Ca3In2As4 (C2/m) by r²SCAN => calculated band gap 0.71 eV
GdSc3In2N6 (P3m1) by HSE06 => calculated band gap 1.21 eV
rhombohedral lanthanum sesquisulfide (R-3c) by DD-r2SCANH => calculated band gap 4.07 eV [measured: La2S3 (phase not stated): band gap 2.7 eV]
rhombohedral In2Ga5P3Bi4 (R3m), same cell size and shape as In2Ga5P3Sb4 by HSE06 => calculated band gap 0.00 eV
tetragonal TiVC2 (titanium vanadium carbide) (P4/mmm) by SCAN => calculated band gap 0.00 eV
monoclinic In3GaP3As (Pm), under biaxial strain of -2.25% in the (001) plane, other dimensions fixed by r2SCAN50 => calculated band gap 3.72 eV
MnAu2 (I4/mmm), on the lattice of TiAu2 by r2SCAN+rVV10 => calculated band gap 0.00 eV
orthorhombic NaBiZr2O6 (sodium bismuth zirconium oxide) (Imm2) by HSE06 => calculated band gap 4.20 eV
tetragonal TaNO (I41md) by r2SCAN-L => calculated band gap 1.73 eV [measured: TaNO (P21/c): band gap 2.4 eV (powder, metal-loaded photocatalyst)]
tetragonal MgRh2Si (magnesium rhodium silicide) (P4/mmm) by HSE12s => calculated band gap 0.00 eV
Mg4HgS5 (R3m) by DD-RSH-CAM => calculated band gap 3.10 eV
Pt7In (Fm-3m) by revTPSS => calculated band gap 0.00 eV
cubic distrontium germanide (Fm-3m) by r²SCAN => calculated band gap 0.55 eV
tetragonal CsZn4P2As (P4/mmm), same cell size and shape as CsCd4P2As by LDA => calculated band gap 0.00 eV
TiSi2C3 (P3m1), -3% uniaxial strain along [0001], other dimensions held by GGA-PBEsol => calculated band gap 1.20 eV
rhombohedral Sb2S2Se (R-3m) by HSE06+D3 => calculated band gap 0.99 eV [measured: Sb2S2Se (alloy, Pnma): band gap 1.42 eV (film, optical transmission)]
Mg2Zr2Hg (I4/mmm) by HSE06 => calculated band gap 0.00 eV
orthorhombic Ti3Au2NiGaAl2 (Amm2), same cell size and shape as Ti3Rh2NiGaAl2 by HSE06 => calculated band gap 0.00 eV
hexagonal Ti6Se5O (P-62m) by HSE06 => calculated band gap 0.00 eV
rhombohedral Hg7S2Se3Te2 (R3m) by HSE06 => calculated band gap 0.00 eV
trigonal Ir4S3OCl4 (P3m1) by HSE06+D3 => calculated band gap 2.57 eV
L12 VRh3 by rev-vdW-DF2 => calculated band gap 0.00 eV
monoclinic Sc4N2O3 (C2/m) by DSH+SOC => calculated band gap 3.84 eV
33R-silicon carbide, ε_biax = +0.5% in the (11-20) plane by DD-r2SCANH => calculated band gap 3.11 eV [measured: unstrained SiC (33R, R3m): band gap 3.0 eV (4.2 K)]